First-principles data

ScTiB<sub>4</sub> (P6/mmm), 1:1 superlattice by DFT-LDA → volume 8.9 Å3/atom
Cs<sub>2</sub>SiAsP (Ima2) by r2SCAN meta-GGA → mean clamped-ion dielectric constant 5.288, n<sub>avg</sub> (long-wavelength limit, mean over directions) 2.300
AgIr<sub>2</sub>Sn<sub>2</sub> (P-3m1) by vdW-DF-cx → E<sub>form</sub> -0.06 eV per atom
MgCd2PbSSe3 (Pm) by r²SCAN+SOC → m<sub>e</sub>* 0.24 m₀
MgPt<sub>6</sub>Sn (P4/mmm) by MACE-MPA-0 (machine-learned potential) → G<sub>H</sub> 62.85 GPa, Hill-averaged Young's modulus 169.5 GPa, second-order elastic constant C<sub>11</sub> 245.0 GPa, second-order elastic constant C<sub>12</sub> 153.7 GPa, second-order elastic constant C<sub>13</sub> 158.9 GPa, second-order elastic constant C<sub>33</sub> 245.3 GPa
WMoPt<sub>2</sub> (P4/mmm) by HSE06 hybrid DFT → bulk modulus B 317 GPa
Be<sub>2</sub>PN<sub>3</sub> (Cmc2<sub>1</sub>) by r2SCAN meta-GGA → ρ 3.225 g/cm³, average nearest-neighbour interatomic distance 1.658 Å, length of lattice vector a 8.432 Å, cell parameter along the b axis 4.873 Å, unit-cell parameter c 4.561 Å, mean distance between the beryllium site and the 4 closest atoms 1.757 Å; vs experiment: a = 8.461, b = 4.878, c = 4.569 Å (powder X-ray diffraction, on the paper's own axes)
BeHgS<sub>2</sub> (R3m) by DFT-LDA → volume 18.7 Å3/atom
Ca3InO (Pm-3m) by DFT (PBEsol) → lowest optical phonon frequency at Γ (imaginary shown as negative) 116.7 1/cm, electron-phonon coupling constant λ 0.390, average distance an electron travels between collisions at 300 K 4.643 nm
NaTlS (P3m1) by MACE-MPA-0 (machine-learned potential) → E<sub>form</sub> -0.66 eV per atom
BaSrS<sub>2</sub>O<sub>8</sub> (R-3), under an applied pressure of 15 GPa by PBEsol0+SOC → lowest optical phonon frequency at Γ (imaginary shown as negative) -68.97 1/cm
Fe<sub>6</sub>Sn<sub>3</sub>Si<sub>2</sub>Ge (Immm) by r2SCAN meta-GGA → bulk modulus B 192 GPa